## PtNi5Ge2Si4 (Pm, #6)
MACE-MPA-0 (machine-learned potential) results
K0: 163 GPa

## TaWC2 (P4/mmm, #123), (001)-plane biaxial strain: -1.5%
PET-OMAD-S (machine-learned potential) results
remark: without LO-TO splitting
highest-frequency Γ mode without LO–TO splitting: 633 cm⁻¹

## zinc-blende BP (F-43m), -1.5% biaxial strain in the (001) plane
DFT (PBE) results
calculated smallest valence-to-conduction band gap at the same k-point: 3.347 eV
measured: BP (F-43m): smallest direct gap = 4.25 eV (film, photo- and electroreflectance)

## ScSbSe2Te, isolated sheet, +1% in-plane biaxial strain
TPSS results
remark: doubtful
electron affinity: 4.22 eV

## MgZn2O3 (Imm2)
DFT (PBE) results
average volume per atom: 12.3 Å^3/atom

## PbZn3Se2Te2 (Cm, #8)
DFT (PBEsol) results
crystallographic density Dx: 6.129 g/cc
mean nearest-neighbour distance: 2.556 Å
length of lattice vector a: 15.49 Å
cell length b: 4.173 Å
lattice constant c: 7.231 Å
β (conventional cell): 108.8 °

## AgCu2In (Pm, #6)
r2SCAN meta-GGA results
⟨d⟩ from the In site to its 12 NNs: 2.821 Å

## Y2CoSn8 (P4/mmm, #123)
r2SCAN+rVV10 results
density of states within about 0.4 eV of the Fermi energy: 0.480 states/eV per atom